{"compound": "tetragonal potassium nickel sulfide (K₂NiS₂)", "space_group": "#139", "method": "r2SCAN+rVV10", "largest atomic moment [μB]": 1.24, "magnetisation [T]": 0.00, "lead of parallel spins over the best other order [meV per magnetic atom]": -19}
{"compound": "B2 NiSi", "experimental value": "NiSi (Pnma): volume = 12.10 Å³/atom (diffraction)", "method": "DFT-PBE", "volume [Å³ per atom]": 11.4}